Computed values

## chalcopyrite GaCuTe2 in I-42d, temperature: 300
HSE06 results
largest principal value of the lattice thermal conductivity tensor at 300 K (HSE06, phonon BTE): 10.28 W/(m·K)
orientation-averaged phonon thermal conductivity at 300 K excluding phonon-isotope scattering (BTE with the HSE06 hybrid functional): 10.11 W/(m·K)
relative contribution of four-phonon processes to the scattering of heat-carrying modes at 300 K, from the Boltzmann transport equation with HSE06: 15.1 %
Λ at κ_cum/κL = 0.5 (HSE06 phonon BTE, 300 K): 159.4 nm
lattice thermal conductivity κa at 300 K (Boltzmann transport, HSE06 hybrid functional): 9.76 W/(m·K)
κ_lat along the b axis at 300 K from the phonon Boltzmann equation in HSE06: 9.76 W/(m·K)
lab value: thermal conductivity = 7.4 W/(m K) (300 K)

## CaGe4O9 in C2
HSE06 results
largest principal value of the lattice thermal conductivity tensor at 300 K (HSE06, phonon BTE): 7.75 W/(m·K)